First-principles data

PBEsol+SOC gives orthorhombic Cr1 Ir1 O4 [No. 65] a magnetic moment per atom of 0.3 Bohr magnetons per atom.
As measured, Cr1 Ni1 P1 (Pnma) has a saturation moment per atom of 0.272 μB (polycrystal, 4.2 K, SQUID magnetometry). hybrid DFT (HSE06) gives hexagonal Cr1 Ni1 P1 [No. 189] a magnetic moment per atom of 1.0 Bohr magnetons per atom.
PBEsol+SOC gives rhombohedral Fe1 La2 Ni1 O6 [No. 148] a magnetic moment per atom of 0.4 Bohr magnetons per atom.
SCAN+rVV10 gives Zn3CoN [P4/mmm] (+2% uniaxial strain along [001], other dimensions held) a magnetic moment per atom of 0.2 Bohr magnetons per atom.
DFT-PBEsol predicts that tetragonal Ba3 S6 Ti2 [No. 139] ((001) in-plane biaxial strain of -1%) has a magnetic moment per atom of 0.0 Bohr magnetons per atom.
hybrid DFT (HSE06) predicts that cubic Al4 Co3 Ni1 [No. 229] has a magnetic moment per atom of 0.4 Bohr magnetons per atom.
r2SCAN+D3(BJ) gives orthorhombic In1 Ti3 Zn2 [No. 65] a magnetic moment per atom of 0.5 Bohr magnetons per atom.
DFT (r2SCAN) gives cubic Co2 Mn1 [No. 227] a magnetic moment per atom of 2.5 Bohr magnetons per atom.
DFT (r2SCAN) predicts that triclinic FeN4 (iron tetranitride) [No. 2] ((001) in-plane biaxial strain of -2%) has a magnetic moment per atom of 0.0 Bohr magnetons per atom.
DFT (r2SCAN) predicts that ZrWCoSi2 [I-4m2] (+1.5% biaxial strain in the (110) plane) has a magnetic moment per atom of 0.5 Bohr magnetons per atom.
hybrid DFT (HSE06) gives Ti2CuAl3 [R-3m] (+2.25% biaxial strain in the (11-20) plane, other dimensions held) a magnetic moment per atom of 0.3 Bohr magnetons per atom.
SCAN+rVV10 predicts that tetragonal Mn1 Na1 Se2 [No. 119] has a magnetic moment per atom of 1.0 Bohr magnetons per atom.
DFT-PBEsol gives tetragonal Co1 Ni2 Pt1 Si2 [No. 99] (in the unit cell of PtPdNi2Si2) a magnetic moment per atom of 0.0 Bohr magnetons per atom.
hybrid DFT (HSE06) gives rhombohedral Cr2 Mg1 O6 Sn1 [No. 146] a magnetic moment per atom of 0.6 Bohr magnetons per atom.
DFT-PBEsol gives tetragonal Ni2 Rh1 Sc1 [No. 123] (in the unit cell of ScRhPt2) a magnetic moment per atom of 0.2 Bohr magnetons per atom.
HSEsol predicts that tetragonal Br4 Cs2 F2 K1 Mo1 [No. 139] has a magnetic moment per atom of 0.3 Bohr magnetons per atom.
PBEsol+SOC gives TaMoCo6 [P-6m2] (on the lattice of TaMoRh6) (remark: doubtful) a magnetic moment per atom of 0.4 Bohr magnetons per atom.
PBEsol+SOC gives trigonal Ge1 Sn5 V6 [No. 156] (remark: doubtful) a magnetic moment per atom of 0.1 Bohr magnetons per atom.
In experiments on MnPt3 (Pm-3m), the net moment is 1.01 μB/atom (give or take 0.08, on a bulk sample). hybrid DFT (HSE06) gives Cu3Au-type MnPt3 (under biaxial strain of +2% in the (111) plane, other dimensions fixed) a magnetic moment per atom of 1.3 Bohr magnetons per atom.
BEEF-vdW predicts that tetragonal Ba2 F2 O1 Se2 V2 [No. 139] (+1.5% strain applied along the [100] axis) (remark: not the ground state) has a magnetic moment per atom of 0.6 Bohr magnetons per atom.
hybrid DFT (HSE06) gives tetragonal Mn1 Rh2 Ta1 [No. 123] (remark: doubtful: it relaxed to a cell whose proportions differ from the given one's by over 8%) a magnetic moment per atom of 1.0 Bohr magnetons per atom.
PBEsol+SOC gives monoclinic As4 Mn1 Ru1 [No. 10] a magnetic moment per atom of 0.2 Bohr magnetons per atom.
rev-vdW-DF2+SOC gives cubic ordered Ba0.5Sr0.5NiO3 [No. 225] (remark: doubtful) a magnetic moment per atom of 0.2 Bohr magnetons per atom.
DFT-PBEsol gives CrMn2Ru [Fm-3m] (remark: doubtful) a magnetic moment per atom of 1.0 Bohr magnetons per atom.
DFT-PBEsol predicts that tetragonal Cu4 Mn1 Se4 [No. 121] (under an applied pressure of 16 GPa) has a magnetic moment per atom of 0.3 Bohr magnetons per atom.
DFT (r2SCAN) gives monoclinic Ca1 Mn1 O8 S2 [No. 12] a magnetic moment per atom of 0.4 Bohr magnetons per atom.
LAK gives tetragonal Al2 Mn1 Tl1 [No. 139] (remark: not the ground state) a magnetic moment per atom of 0.9 Bohr magnetons per atom.
hybrid DFT (HSE06) gives trigonal Se2 Te2 V1 W1 [No. 156] a magnetic moment per atom of 0.2 Bohr magnetons per atom.
DFT (r2SCAN) predicts that In3V2NiSe6 [P-62m] has a magnetic moment per atom of 0.3 Bohr magnetons per atom.
HISS predicts that rhombohedral Co1 Cr2 O6 Sn1 [No. 146] has a magnetic moment per atom of 0.3 Bohr magnetons per atom.
In the lab, BiFeO3 (perovskite) shows a saturation moment per atom of 0.01 μB (in a saturating field, 5 K, weak ferromagnetism of canted antiferromagnet, epitaxial film, SQUID magnetometry). r2SCAN+rVV10 predicts that R-phase bismuth ferrite ((10-10) in-plane biaxial strain of -1%) has a magnetic moment per atom of 0.0 Bohr magnetons per atom.
DFT (LDA) predicts that hexagonal Co1 Pt5 [No. 189] has a magnetic moment per atom of 0.6 Bohr magnetons per atom.